Simulation summary

GGA-PBEsol gives monoclinic ZrNbNi2 (Pm) (-3.6% axial strain along [010] at fixed cross-section) a near-Fermi-level density of states (DOS, window half-width ≈ 0.2 eV) of 1.106 states/eV per atom, an average electron speed at the Fermi level of 2.013 10⁵ m/s, an E(ε) − E(0) of 17.21 meV/atom and a uniaxial stress (tension positive) of -9.904 GPa.

PET-OMat-S (machine-learned potential) gives rhombohedral ScBiTi2O6 (R3) a lowest zone-center optical phonon frequency (negative if imaginary) of 70.57 cm^-1.

PET-OMat-S (machine-learned potential) gives CdCoF4 (Cmmm) a volume per atom of 14.0 Å³ per atom.

GW (G0W0 from PBEsol) predicts that nitratine (NaNO3) (R-3c) (pressure: 8 GPa) has a calculated Eg of 7.06 eV.

DFT-LDA predicts that trigonal Pt2Se3Te (P3m1) has a near-Fermi-level density of states (DOS, window half-width ≈ 0.2 eV) of 0.523 states/eV per atom.

r²SCAN gives SnSi5Ge6 (Pm) (-0.8% uniaxial strain along [100]) a maximum first-shell bond length around silicon of 2.442 Å and a mean ε_trans of 0.157 %.

rev-vdW-DF2 predicts that trigonal Ge2Ga2Te5 (P-3m1) ((0001)-plane biaxial strain: +2%) has an a-axis lattice constant of 4.204 Å, a lattice parameter c of 16.18 Å, a ρ of 6.188 g cm⁻³, a mean nearest-neighbour (NN) spacing of 2.865 Å, a shortest Ga–neighbor distance in the first coordination shell of 2.775 Å and a maximum first-shell bond length around gallium of 3.108 Å.

GGA-PBE gives SnSb (P4/mmm) (+1.5% uniaxial strain along [110]) a volume per atom of 29.7 Å³ per atom. As measured, unstrained SnSb (Fm-3m) has a volume of 28.79 Å³/atom (diffraction).

GFN1-xTB (tight binding) predicts that an atomically thin sheet of C (remark: without LO-TO splitting) has a highest Γ-point phonon frequency of 1506 cm^-1.

PET-MAD-S 1.6 (machine-learned potential) predicts that NaYF4 (R-3m) (+1.5% uniaxial strain along [0001]) has a lowest zone-center optical phonon frequency (negative if imaginary) of 110.7 cm^-1.

HSE predicts that orthorhombic SnGeSi4 (Imm2) has a calculated Eg of 0.93 eV.

GGA-PBEsol gives orthorhombic Ga2AlAs3 (Imm2) (uniaxial strain ε = +1.6% along [010]) a conduction-band effective mass of 0.04 mₑ.

DFT-LDA predicts that K4CdP2 (R-3m) has a calculated Eg (direct) of 0.805 eV.

B3PW91 gives orthorhombic TiSnO4 (Cmmm) a calculated Eg of 3.50 eV.

optB88-vdW gives GaP (P63/mmc) a calculated Eg of 0.40 eV. In experiments on GaP (F-43m), the band gap is 2.2 eV.

PBE0@PBE predicts that RbMoIn2F6 (Fm-3m) has a highest spin magnetic moment among all atomic sites of 2.438 μ_B.

PET-MAD-S 1.6 (machine-learned potential) gives hexagonal GaSc3N4 (P-6m2) a volume per atom of 12.8 Å³ per atom.

GGA-PBEsol gives orthorhombic Pb2LaNbO6 (Pmm2) (uniaxial strain ε = -3% along [001]) a volume per atom of 16.9 Å³ per atom.

rSCAN gives zinc blende InP a volume per atom of 25.6 Å³ per atom. In experiments on it, the volume is 25.41 Å³/atom (diffraction).

PBE+D3(BJ) predicts that monoclinic AsTaBr8 (P2/m) (remark: doubtful) has a direction-averaged optical dielectric constant of 7.205 and a long-wavelength refractive index n∞ averaged over polarisation directions of 2.684.

MS2 gives Hf3VCN3 (I4mm) (remark: doubtful) a calculated Eg of 0.00 eV.

GFN1-xTB (tight binding) gives monoclinic Pb3Se2Te (C2/m) (chemically ordered, Immm) a volume per atom of 27.3 Å³ per atom.

HSE gives an atomically thin sheet of InGaS2 (biaxial in-plane strain ε = -1%) a calculated Eg (direct) of 3.436 eV.

PBE+D3(BJ) gives trigonal PtSeTe (P3m1) (P3m1 site ordering, fraction of unlike pairs = 75%) an enthalpy of formation of -0.37 eV atom⁻¹.